Fe₁₃Ge₃ (Pm-3m, cubic) by v2-sregTM → average DOS within approximately ±0.4 eV of the Fermi level 0.857 states/eV per atom, spin polarisation in the vicinity of the Fermi level -19.13 %, highest spin magnetic moment among all atomic sites 2.451 Bohr magnetons
thortveitite-type Ge₂In₂O₇, Te_{Ge} center, 1 in 6 by hybrid DFT (HSE06) → calculated widest band gap in the vicinity of the Fermi level 2.595 eV, calculated HOMO-LUMO gap 2.595 eV; vs experiment: undoped Ge2In2O7 (C2/m): band gap = 4.43 eV
Pt by DFT (PBEsol) → volume 15.0 Å3/atom; vs experiment: volume = 15.08 Å³/atom (diffraction)
Cs₄O₄Rh (C2/m, monoclinic), (010) face, 13.2 Å film by DFT (r2SCAN) → average nearest-neighbour interatomic distance 2.323 Å, slab thickness d between the centres of the outermost atoms 12.34 Å, min. internuclear distance 1.862 Å
CoMn₂O₆, isolated sheet by hybrid DFT (HSE06) → calculated widest band gap in the vicinity of the Fermi level 2.884 eV, calculated HOMO-LUMO gap 2.884 eV, highest spin magnetic moment among all atomic sites 2.793 Bohr magnetons
Co₄Ge₄Nb₂Zr (Immm, orthorhombic) by SevenNet-0 (machine-learned potential) → volume 14.5 Å3/atom
OSY (Cmce, orthorhombic), neutral V_{Y} center, 36-atom cell, from the pure elements by PET-OMat-S+D3(BJ) (machine-learned potential) → defect formation enthalpy ΔHf 10.52 eV
AsGa₂InN₂ (P3m1, trigonal), neutral V_{Ga} center (next to 1 N), 24-atom cell by hybrid DFT (HSE06) → average DOS within approximately ±0.4 eV of the Fermi level 0.124 states/eV per atom
As₂In₄NP (Pm, monoclinic), Sb_{P} center, 1 in 4 by hybrid DFT (HSE06) → ΔE_sub 0.88 eV
Al₅NbTi₄ (Cm, monoclinic), Pb_{Al} center (next to 6 Al, 2 Nb and 4 Ti), 1 in 15 by PET-MAD-S 1.6 (machine-learned potential) → ΔE_sub 1.53 eV
Al₂C₂Hf₃Nb (P3m1, trigonal) by hybrid DFT (HSE06) → average DOS within approximately ±0.4 eV of the Fermi level 0.248 states/eV per atom
PS₄Sr (P-1, triclinic), (001) face, 14.9 Å film by hybrid DFT (HSE06) → calculated lowest direct bandgap 3.704 eV
Br₆Rb₂Zr, (111) slab, about 12 Å thick (on the ordered crystal's own axes), with Tl for the outermost Rb by DFT (r2SCAN) → calculated VBM–CBM gap 3.12 eV
Al₃Ti₂Zn₃ (Pmmm, orthorhombic), neutral V_{Al} center (site 2 of 3), 32-atom cell, from the pure elements by optB88-vdW (remark: doubtful: it includes the strain energy of another functional's geometry) → defect formation enthalpy ΔHf 2.05 eV
FeZn2Al3Ga3 (P-62m) by MS-B86bl → average DOS within approximately ±0.4 eV of the Fermi level 0.440 states/eV per atom
NaNiO2 (P21/c), (010) surface, 6.0 Å film by DFT (PBEsol) → ionisation energy 3.91 eV
Al₂As₂In₄P₃Sb (R3, rhombohedral) by DFT (r2SCAN) → volume 26.0 Å3/atom
As₃Ca₂Pd₆ (P31m, trigonal), neutral As_{Pd} center (10-fold site), 33-atom cell by DFT (PBEsol) → average DOS within approximately ±0.4 eV of the Fermi level 0.371 states/eV per atom
MgO, Nb_{Mg} center, 3.7% Nb by r2SCAN+rVV10 → total spin moment per cell 3 Bohr magnetons, highest spin magnetic moment among all atomic sites 2.093 Bohr magnetons
GaGePt₂Y (P4/nmm, tetragonal), (100) face, 6.2 Å film by hybrid DFT (HSE06) → calculated VBM–CBM gap 0.00 eV
Ag₆InSn (P-6m2, hexagonal), Bi_{Sn} center, 1 in 6 by DFT (r2SCAN) → ΔE_sub 0.35 eV
Bi2Sb4Se4Te5 (P1), neutral Sb vacancy (site 2 of 4), 30-atom cell, from the pure elements by r2SCAN+D3(BJ) → defect formation enthalpy ΔHf 1.58 eV
I₆PbTh (P-31c, trigonal), S_{I} center, 1 in 24 by r2SCAN+rVV10+SOC (remark: doubtful: it includes the strain energy of another functional's geometry) → ΔE_sub 1.74 eV
Ir₅Rh (Amm2, orthorhombic), Pd_{Rh} center, 1 in 6 by hybrid DFT (HSE06) → average DOS within approximately ±0.4 eV of the Fermi level 0.977 states/eV per atom